trigonal ordered InAs0.5P0.5 (space group P3m1) by GGA-PBE => GH 26.92 GPa, Young's modulus (Voigt–Reuss–Hill average) 69.03 GPa, single-crystal elastic constant C11 91.65 GPa, single-crystal elastic constant C12 38.44 GPa, single-crystal elastic constant C13 27.32 GPa, single-crystal elastic constant C33 106.3 GPa
monoclinic Ta3Zr2NbSn2 (space group Pm) by PET-MAD-S 1.6 (machine-learned potential) => GH 49.86 GPa, Young's modulus (Voigt–Reuss–Hill average) 132.5 GPa, ω_max(Γ) of the simulation cell 215.5 1/cm, ΔE_mix vs. Pmm2 Ta3Nb3Sn2 and Pmm2 Ta3Zr3Sn2 8.545 meV/atom
monoclinic In6PNAs2Sb2 (space group Cm) by PET-MAD-S 1.6 (machine-learned potential) => GH 24.30 GPa, Young's modulus (Voigt–Reuss–Hill average) 63.82 GPa, ω_max(Γ) of the simulation cell 465.6 1/cm, ΔE_mix vs. Cm In3PAsSb and Cm In3NAsSb 3.377 meV/atom, Hill-averaged Poisson ratio 0.313, hardness (Vickers, empirical estimate) 3.669 GPa
triclinic ordered Al1.25In0.75O3 (space group P1) by MACE-MPA-0+D3(BJ) (machine-learned potential) => GH 104.3 GPa, Young's modulus (Voigt–Reuss–Hill average) 267.2 GPa, ω_max(Γ) of the simulation cell 715.8 1/cm, ΔE_mix vs. Pbcn In2O3 and Pbcn Al2O3 27.24 meV/atom, Hill-averaged Poisson ratio 0.281, longitudinal sound velocity vl (polycrystalline) 7.689 km/s
tetragonal Sn2GeN4 (space group I-42d) by GGA-PBEsol => GH 35.40 GPa, Young's modulus (Voigt–Reuss–Hill average) 95.58 GPa, ω_max(Γ) of the simulation cell 747.6 1/cm, Hill-averaged Poisson ratio 0.350, hardness (Vickers, empirical estimate) 5.346 GPa
tetragonal Ag2HgSiTe4 (space group I-42m) by MACE-MPA-0 (machine-learned potential) => GH 11.86 GPa, Young's modulus (Voigt–Reuss–Hill average) 32.00 GPa, single-crystal elastic constant C11 47.07 GPa, single-crystal elastic constant C12 30.09 GPa, single-crystal elastic constant C13 30.44 GPa, single-crystal elastic constant C33 43.14 GPa
Pb3Sn3S3TeSe2 (space group Cm) by GGA-PBEsol (remark: doubtful) => GH 28.92 GPa, Young's modulus (Voigt–Reuss–Hill average) 72.97 GPa, Hill-averaged Poisson ratio 0.261, longitudinal sound velocity vl (polycrystalline) 3.565 km/s, S-wave velocity of the polycrystalline material 2.026 km/s, θD from elastic constants 224.4 K
orthorhombic LiAl5O8 (space group Pmna) by rigid-ion Morse (force field) => GH 112.6 GPa, Young's modulus (Voigt–Reuss–Hill average) 292.3 GPa
monoclinic InGa3AlPAs4 (space group Cm) by PET-OMat-S (machine-learned potential) => GH 35.91 GPa, Young's modulus (Voigt–Reuss–Hill average) 89.94 GPa, ω_max(Γ) of the simulation cell 380.8 1/cm, ΔE_mix vs. Imm2 Ga4AlPAs4 and Imm2 In4AlPAs4 8.413 meV/atom, Hill-averaged Poisson ratio 0.252, hardness (Vickers, empirical estimate) 5.423 GPa
rhombohedral InGaAl2O6 (space group R3) by GGA-PBE => GH 93.70 GPa, Young's modulus (Voigt–Reuss–Hill average) 242.3 GPa, ω_max(Γ) of the simulation cell 658.3 1/cm, ΔE_mix vs. R32 GaAlO3 and R32 InAlO3 4.573 meV/atom, Hill-averaged Poisson ratio 0.293, longitudinal sound velocity vl (polycrystalline) 7.635 km/s
tetragonal ordered ZnS0.8Te0.2 (space group I-4m2) by PET-OMat-S (machine-learned potential) => GH 29.10 GPa, Young's modulus (Voigt–Reuss–Hill average) 75.44 GPa, single-crystal elastic constant C11 110.6 GPa, single-crystal elastic constant C12 25.86 GPa, single-crystal elastic constant C13 49.58 GPa, single-crystal elastic constant C33 84.73 GPa
In2TeS (space group Pmn21) by PET-MAD-S 1.6 (machine-learned potential) => GH 16.58 GPa, Young's modulus (Voigt–Reuss–Hill average) 40.98 GPa, Hill-averaged Poisson ratio 0.236, longitudinal sound velocity vl (polycrystalline) 2.949 km/s, S-wave velocity of the polycrystalline material 1.734 km/s, θD from elastic constants 185.6 K
AlIn3P2As2 (space group Pm) by GGA-PBEsol => GH 32.14 GPa, Young's modulus (Voigt–Reuss–Hill average) 82.81 GPa, ΔE_mix vs. Pmn21 In2PAs and Pmn21 Al2PAs 5.283 meV/atom
monoclinic HfSnSeS3 (space group C2/m) by PET-OMat-S+D3(BJ) (machine-learned potential) => GH 21.71 GPa, Young's modulus (Voigt–Reuss–Hill average) 54.88 GPa, ω_max(Γ) of the simulation cell 324.0 1/cm, Hill-averaged Poisson ratio 0.264
WIrO4 (space group Cmmm) by PET-MAD-S 1.6 (machine-learned potential) => GH 93.28 GPa, Young's modulus (Voigt–Reuss–Hill average) 249.7 GPa
AlSb by r²SCAN+D3(BJ) => GH 32.59 GPa, Young's modulus (Voigt–Reuss–Hill average) 82.33 GPa, single-crystal elastic constant C11 87.97 GPa, single-crystal elastic constant C12 42.90 GPa, single-crystal elastic constant C44 41.73 GPa, Hill-averaged Poisson ratio 0.263 [experiment: shear modulus = 31.9 GPa, Young's modulus = 79.4 GPa (zincblende, isotropic polycrystal average), C11 = 89.4 GPa (ZnS type, single crystal, adiabatic), C12 = 44.3 GPa (cubic ZnS structure), C44 = 41.6 GPa (cubic ZnS structure), Poisson's ratio = 0.33 (zincblende)]
monoclinic Cr3MoFeCoB4 (space group Pm) by SevenNet-l3i5 (machine-learned potential) => GH 127.9 GPa, Young's modulus (Voigt–Reuss–Hill average) 334.7 GPa, ω_max(Γ) of the simulation cell 675.5 1/cm, ΔE_mix vs. P4/m Mo4FeCoB4 and P4/m Cr4FeCoB4 22.93 meV/atom, Hill-averaged Poisson ratio 0.309, longitudinal sound velocity vl (polycrystalline) 7.945 km/s
monoclinic Cd3Zn2S2Se3 (space group Cm) by PET-OMAD-S (machine-learned potential) => GH 20.56 GPa, Young's modulus (Voigt–Reuss–Hill average) 55.23 GPa
monoclinic Sn2HfGeN4 (space group Cm) by GGA-PBEsol => GH 49.91 GPa, Young's modulus (Voigt–Reuss–Hill average) 127.4 GPa, Hill-averaged Poisson ratio 0.277
monoclinic RuCoSi2 (space group P2_1) by PET-OMat-S (machine-learned potential) => GH 94.56 GPa, Young's modulus (Voigt–Reuss–Hill average) 245.6 GPa
SiGe3C2O4 (space group C2) by PBE+D3(BJ) => GH 53.57 GPa, Young's modulus (Voigt–Reuss–Hill average) 127.2 GPa, ω_max(Γ) of the simulation cell 847.9 1/cm, ΔE_mix vs. I-4m2 Ge2CO2 and I-4m2 Si2CO2 -1.809 meV/atom, Hill-averaged Poisson ratio 0.187
orthorhombic Ga2Al2SbAs3 (space group Fmm2) by PET-MAD-S 1.6 (machine-learned potential) => GH 36.97 GPa, Young's modulus (Voigt–Reuss–Hill average) 92.68 GPa, ω_max(Γ) of the simulation cell 357.6 1/cm, ΔE_mix vs. P-4m2 GaAlAs2 and P-4m2 GaAlSb2 19.37 meV/atom
tetragonal B2PN (space group P-4m2) by GFN1-xTB (tight binding) => GH 190.8 GPa, Young's modulus (Voigt–Reuss–Hill average) 450.6 GPa, ΔE_mix vs. F-43m BN and F-43m BP 475.1 meV/atom
tetragonal ordered InTe0.5Se0.5 (space group P4/mmm) by MACE-MPA-0 (machine-learned potential) => GH 15.70 GPa, Young's modulus (Voigt–Reuss–Hill average) 41.66 GPa, ΔE_mix vs. Fm-3m InTe and Fm-3m InSe 21.90 meV/atom, Hill-averaged Poisson ratio 0.327, longitudinal sound velocity vl (polycrystalline) 3.122 km/s, S-wave velocity of the polycrystalline material 1.583 km/s
trigonal HgZnSeTe (space group P3m1) by GGA-PBEsol (remark: doubtful) => GH 17.06 GPa, Young's modulus (Voigt–Reuss–Hill average) 46.05 GPa, single-crystal elastic constant C11 72.92 GPa, single-crystal elastic constant C12 42.62 GPa, single-crystal elastic constant C13 33.31 GPa, single-crystal elastic constant C33 95.78 GPa
trigonal GaBP2 (space group P3m1) by PET-MAD-S 1.6 (machine-learned potential) => GH 80.72 GPa, Young's modulus (Voigt–Reuss–Hill average) 195.3 GPa, single-crystal elastic constant C11 212.9 GPa, single-crystal elastic constant C12 56.65 GPa, single-crystal elastic constant C13 43.40 GPa, single-crystal elastic constant C33 305.9 GPa
Al3InO6 (space group R3) by GGA-PBE => GH 108.9 GPa, Young's modulus (Voigt–Reuss–Hill average) 276.6 GPa, ω_max(Γ) of the simulation cell 686.0 1/cm, ΔE_mix vs. R-3c In2O3 and R-3c Al2O3 56.04 meV/atom, Hill-averaged Poisson ratio 0.270, longitudinal sound velocity vl (polycrystalline) 8.332 km/s
cubic Pb2TiSnO6 (space group Fm-3m) by LDA => GH 66.61 GPa, Young's modulus (Voigt–Reuss–Hill average) 179.2 GPa, single-crystal elastic constant C11 329.0 GPa, single-crystal elastic constant C12 123.9 GPa, single-crystal elastic constant C44 49.56 GPa, ω_max(Γ) of the simulation cell 828.3 1/cm
trigonal CoPtNi (space group P3m1) by SevenNet-l3i5 (machine-learned potential) => GH 63.82 GPa, Young's modulus (Voigt–Reuss–Hill average) 170.3 GPa, single-crystal elastic constant C11 265.9 GPa, single-crystal elastic constant C12 119.3 GPa, single-crystal elastic constant C13 116.1 GPa, single-crystal elastic constant C33 312.5 GPa
monoclinic In3Al2GaSb6 (space group C2) by PET-OMAD-S (machine-learned potential) => GH 23.47 GPa, Young's modulus (Voigt–Reuss–Hill average) 59.93 GPa, ω_max(Γ) of the simulation cell 294.2 1/cm, ΔE_mix vs. P-4m2 InGaSb2 and P-4m2 InAlSb2 0.651 meV/atom, Hill-averaged Poisson ratio 0.277, hardness (Vickers, empirical estimate) 3.543 GPa
TaNb2Si6 (space group C222) by PET-OMat-S (machine-learned potential) => GH 126.2 GPa, Young's modulus (Voigt–Reuss–Hill average) 305.4 GPa, ω_max(Γ) of the simulation cell 390.7 1/cm, ΔE_mix vs. P6222 TaSi2 and P6222 NbSi2 -2.440 meV/atom
tetragonal ordered Mg0.75Cd0.25Cu2 (space group P-4m2) by MACE-MPA-0 (machine-learned potential) => GH 39.33 GPa, Young's modulus (Voigt–Reuss–Hill average) 102.7 GPa, ω_max(Γ) of the simulation cell 280.9 1/cm, ΔE_mix vs. Fd-3m MgCu2 and Fd-3m CdCu2 -11.89 meV/atom, Hill-averaged Poisson ratio 0.305, longitudinal sound velocity vl (polycrystalline) 4.626 km/s